Computed values

| crystal | space group | case | theory | remark | result | measured |
|---|---|---|---|---|---|---|
| CaPbS2 | P4/mmm, tetragonal | - | vdW-DF-cx | - | theoretical density 5.29 g/cm3; formation energy with respect to competing phases 22 meV/atom | - |
| LaCuZnSbP | P3m1, trigonal | - | DFT-PBE | - | cell volume per atom 22.7 Å3/atom | - |
| Li2ScH4 | R-3m | - | DFT-r2SCAN | - | net magnetic moment μ 0.00 μ_B/atom | - |
| CaCN2 | R-3m, rhombohedral | - | DFT-r2SCAN | - | heat of formation -1.03 eV atom⁻¹ | formation enthalpy -83.8 kcal/mol (298 K) |
| LaOS | C2/m, monoclinic | - | r2SCAN with independent particles and G0W0's gap | - | IPA optical dielectric constant 4.75 | - |
| MgTiO(PO4)F | P212121 | - | DFT-r2SCAN | without LO-TO splitting | ω_max(Γ) 1098 1/cm | - |
| SnGeO3 | R-3 | - | r2SCAN+rVV10 | - | theoretical density 5.44 g/cm3; formation energy with respect to competing phases 22 meV/atom; cohesive energy (E_coh) 4.94 eV atom⁻¹ | - |
| CaGa | Cmcm | - | phonons alone in r2SCAN, at 300 K | - | electron MFP at 300 K from r²SCAN 5.1 nm | - |
| Li2P2S6 | C2/m, monoclinic | - | DFT-r2SCAN | - | net magnetic moment μ 0.00 μ_B/atom | - |
| CrIr | P4/mmm | - | DFT-r2SCAN | - | heat of formation -0.24 eV atom⁻¹ | - |
| KVCl6 | C2/c | - | r2SCAN+rVV10 | - | low-frequency dielectric constant 15.6 | - |
| LiBaCl3 | Ama2, orthorhombic | - | DFT-r2SCAN | - | calculated band gap Eg 5.45 eV | - |
| Ba2Sr2Tl | I4/mmm, tetragonal | wavelength: 555, thickness: 10 | DFT-PBEsol | - | lowest principal plasma energy 1.26 eV; Ep,mid/Ep,max of the three principal plasma energies 1; reflectance (555 nm) 56 %; localised surface plasmon Q factor (−ε1/ε2) for 555 nm light 0.57; L* colour parameter 79; colour coordinate a* 3 | - |
| Ni3CdSnS2 | R-3m | - | DFT-r2SCAN | - | heat of formation -0.43 eV atom⁻¹ | - |
| Nb8C7 | Fm-3m, cubic | - | DFT-r2SCAN | - | heat of formation -0.64 eV atom⁻¹ | - |
| LaSBr | P21/c | - | r2SCAN+D4 | - | cell volume per atom 29.7 Å3/atom | - |
| ThNi2H2 | P6/mmm, hexagonal | - | DFT-r2SCAN | - | cell volume per atom 11.3 Å3/atom | volume 10.25 Å³/atom (diffraction) |
| Sr2AsCl | C2/c | - | DFT-r2SCAN | - | net magnetic moment μ 0.00 μ_B/atom | - |
| YAlBr6 | R3, rhombohedral | start: r²SCAN | G₀W₀@r2SCAN | - | minimum direct band gap Eg (G0W0 on r2SCAN) 6.10 eV; minimum direct gap minus fundamental gap from G0W0 on top of r2SCAN 0.02 eV | - |
| YbPb2 | Cmmm, orthorhombic | - | phonons alone in r2SCAN, at 300 K | - | electron MFP at 300 K from r²SCAN 6.9 nm | - |
| LiScS2 | R-3m | - | G₀W₀@r2SCAN | - | calculated smallest direct gap from G0W0 with spin-orbit coupling 4.24 eV; calculated ΔEg (direct minus fundamental, SOC-corrected G0W0) 1.12 eV | - |
| Na2MgP | P4/nmm, tetragonal | - | DFT-PBEsol | - | theoretical density 1.69 g/cm3; DOS at the Fermi level 0.15 per eV per atom | - |
| Li3VS4 | Pmn21 | - | G₀W₀@r2SCAN | - | calculated smallest direct gap from G0W0 with spin-orbit coupling 3.31 eV; calculated ΔEg (direct minus fundamental, SOC-corrected G0W0) 0.15 eV | - |
| CaMg4Pd | Cmcm, orthorhombic | - | DFT-r2SCAN | - | formation energy with respect to competing phases 32 meV/atom; DOS at the Fermi level 0.50 per eV per atom | - |